Simulation summary

Within r2SCAN+D4, AlB2-type vanadium diboride (space group P6/mmm) is found to have a cell volume per atom of 7.7 Å^3/atom. Experimentally, it has a volume of 7.93 Å³/atom (295 K, diffraction). double perovskite Ca2InNbO6 was studied in revPBE+D3 (remark: of the electrons alone, at long wavelengths), where its real part of the refractive index equals 2.18 and its birefringence Δn equals 0.0329. B11Ba4FO20 (space group Cmc2_1) was studied in PBE0, where its heat of formation equals -2.82 eV/atom. Within HLE17, AgNbO3 (space group Pbcm) (on the r2SCAN structure) is found to have a calculated Eg of 2.10 eV. Measurements on it find a band gap of 2.8 eV (polycrystal, UV-vis absorption). MgO (space group Fm-3m) was studied in DFT-PBEsol, where its heat of formation equals -2.77 eV/atom. In the lab, it shows a formation enthalpy of -601.7 kJ/mol (298 K, Kubaschewski thermochemical tables). Within B3LYP, Cs2Hg3S4 (space group Ibam) (on the r2SCAN+rVV10 structure) is found to have a calculated minimum direct band gap of 3.22 eV. In the lab, Cs2Hg3S4 (Ibam) shows an optical gap of 2.8 eV (roughly, at an unstated temperature). intermetallic NbCo3 (space group P6_3mc) was studied in AM05, where its Nb spin moment equals 0.17 μ_B and its Co spin moment equals 1.33 μ_B. Within r2SCANh, CaF2 (space group Fm-3m) (remark: without LO-TO splitting) is found to have a highest phonon wavenumber at q = 0 (without LO–TO splitting) of 330 cm⁻¹. When it is measured, the highest zone-centre phonon is 320 cm⁻¹ (fluorite, Raman spectroscopy). rhombohedral bismuth(III) iodide (space group R-3) was studied in RPBE (remark: it relaxed far from the starting structure), where its cell parameter a equals 8.049 Å and its cell length c equals 26.308 Å. In the lab, it shows a = 7.5, c = 20.65 Å (DO5). Within DFT (LDA), orthorhombic germanium(II) sulfide is found to have an εs of 33.5. When it is measured, the static permittivity is 25.1 (along c). tetragonal ferrous telluride was studied in optB86b-vdW, where its cell volume per atom equals 22.0 Å^3/atom. When FeTe (P63/mmc) is measured, the volume is 17.67 Å³/atom (diffraction). Within DFT (LDA), cubic strontium difluoride (space group Fm-3m) is found to have an εs of 6.7. As measured, it has a static permittivity of 6.48.